Simulation summary

compound & symmetry & measured & method & calculated energy band gap [eV] \\
\hline
Ga$_{4}$Al$_{2}$SbAs$_{5}$ & P3m1 & - & HSE06 hybrid DFT & 0.53 \\
spinel Si$_{3}$N$_{4}$ & - & band gap = 4.8 eV (cubic spinel, powder, soft X-ray absorption and emission spectroscopy) & DD-r2SCANH & 5.56 \\
LaTe$_{2}$ & C2/m & - & HSE06 hybrid DFT & 0.81 \\
ordered MoSe$_{0.5}$S$_{1.5}$ & Pnma & MoSe0.5S1.5 (alloy, P63/mmc): optical gap = 1.79 eV (1 layer, photoluminescence) & HSE06 hybrid DFT & 1.55 \\
AlMo(PO$_{4}$)$_{3}$ & P2$_{1}$/c & - & HSE06 hybrid DFT & 2.82 \\
Cd$_{2}$B$_{2}$O$_{5}$ & P$\bar{1}$ & - & HSE06 hybrid DFT & 4.36 \\
Zr3TeO8 & P1 & - & G0W0 with spin-orbit coupling & 4.34 \\
GdCu8Cd3GaGe3Te4Se12 & Pm & - & HSE06 hybrid DFT & 0.66 \\